C₂CdO₆Zn (R3̄, no. 148)
functional: r²SCAN
formation energy: -1.54 eV atom⁻¹

Mn₅Na₃O₁₀ (C2/m, no. 12)
functional: r²SCAN+U
largest local moment: 3.34 Bohr magnetons
μ0M: 0.00 T
energy change from FM to the most stable non-FM ordering: -15 meV per magnetic atom

Ga₈Pt₃U₃ (Immm, no. 71)
functional: GGA-PBEsol
formation energy: -0.34 eV atom⁻¹

O₅Sc₂SeSr₃ (P4/mmm, no. 123)
functional: r²SCAN
mass density: 4.65 g/cm^3
energy relative to competing phases: 27 meV atom⁻¹
cohesive energy of the solid: 6.01 eV atom⁻¹

RbKAu2Te2 (Pmma)
functional: r²SCAN
formation energy: -0.78 eV atom⁻¹

Se₆TaTl₃ (C2, no. 5)
functional: r²SCAN
calculated energy band gap: 1.04 eV

F₄HSc (C2/m, no. 12)
functional: r²SCAN
bulk modulus K: 30 GPa

BeMg₂Se₃ (Cmc2₁, no. 36)
functional: r²SCAN
volume: 22.9 Å³ per atom

Heusler Cu₂InSm
functional: r²SCAN
mass density: 8.78 g/cm^3
energy relative to competing phases: 24 meV atom⁻¹
density of states at the Fermi level: 0.32 per eV per atom

AlHTe (R3̄, no. 148)
functional: r²SCAN
volume: 24.5 Å³ per atom

Bi₈Mn₇ (P3̄m1, no. 164), transition: Curie
functional: PBE linear response, Monte Carlo
Curie temperature from linear response: 636 K

CdMg₃S₄ (Pm3̄m, no. 221)
functional: HSEsol
formation energy: -1.37 eV atom⁻¹

ClRe₃Te₄ (P1̄, no. 2)
functional: HSE
calculated energy band gap: 0.93 eV

Cl₁₃Fe₄I₂ (P1̄, no. 2)
functional: r²SCAN+rVV10
formation energy: -0.97 eV atom⁻¹

KAg2FeV2O8 (P-3m1)
functional: r²SCAN+rVV10
calculated energy band gap: 1.76 eV

Fe₂NiSi (F4̄3m, no. 216)
functional: r²SCAN
magnetization M: 1.36 μB/atom
experimental value: saturation moment per atom = 1.025 μB (inverse Heusler, Hg2CuTi type, SQUID magnetometry)

As₂Li₃PY₂ (R3̄m, no. 166)
functional: r²SCAN+rVV10
volume: 18.6 Å³ per atom

CsBaLa3Sb2Se3 (R3m)
functional: HSE
calculated minimum direct band gap: 1.37 eV
mass density: 5.34 g/cm^3
energy relative to competing phases: 43 meV atom⁻¹

Si₅Sr₃ (P6̄2m, no. 189)
functional: GGA-PBE
magnetization M: 0.00 μB/atom

Cl₅Cs₂V (P4/mmm, no. 123)
functional: r²SCAN+U+rVV10
mass density: 3.18 g/cm^3

Co₂K₃Ni₄Te₆ (Immm, no. 71), double counting: fixed, kelvin: 600
functional: PBEsol+DMFT at 600 K with a fixed double counting
percentage of magnetic-ion-derived states at the poorer edge of the DMFT gap Eg, reported as 0 if Eg is zero or set by a wide band: 0.0 %

AsGaO₃ (Pnma, no. 62)
functional: r²SCAN+rVV10
volume: 10.5 Å³ per atom

AgPbY (P6̄2m, no. 189)
functional: r²SCAN
volume: 24.6 Å³ per atom

Be₂C₃N₆H₃(NH₂) (P1, no. 1)
functional: GGA-PBE
formation energy: -0.30 eV atom⁻¹

Br₃RbYb (P4/mbm, no. 127)
functional: HSE
calculated energy band gap: 2.85 eV

Cu₂MgTi (Fm3̄m, no. 225)
functional: r²SCAN
volume: 14.4 Å³ per atom

F₆FeK₂Mg (P4/mmm, no. 123)
functional: r²SCAN+U
formation energy: -3.19 eV atom⁻¹

CoKNiSe₃ (C222₁, no. 20)
functional: r²SCAN
largest local moment: 2.06 Bohr magnetons
μ0M: 0.00 T
Fermi-level spin polarization magnitude: 0.0 %
energy change from FM to the most stable non-FM ordering: -22 meV per magnetic atom

ClF₇Si₂ (R3m, no. 160)
functional: r²SCAN+D4
volume: 18.0 Å³ per atom

Cr₂Na₅Nb₃O₁₀ (P6̄m2, no. 187)
functional: r²SCAN
calculated minimum direct band gap: 1.22 eV

BeFeIrV (F4̄3m, no. 216)
functional: r²SCAN
formation energy: -0.40 eV atom⁻¹

SrTaSbO6 (P312)
functional: r²SCAN
formation energy: -2.63 eV atom⁻¹